DFT results

fcc Co by PBE → Debye temperature derived from elastic moduli 508.2 K [measured: Debye temperature = 410 K (cubic)]
hcp Mg by revPBE → Debye temperature derived from elastic moduli 395.0 K [measured: Debye temperature = 318 K (moderate-temperature value)]
Ge3Sn (Cm) by PBE (remark: doubtful) → Debye temperature derived from elastic moduli 282.2 K
D022 TiAl3 (I4/mmm) by PBE → Debye temperature derived from elastic moduli 663.8 K [measured: Debye temperature = 681 K (single crystal, 295 K, from elastic constants, ultrasonic velocities)]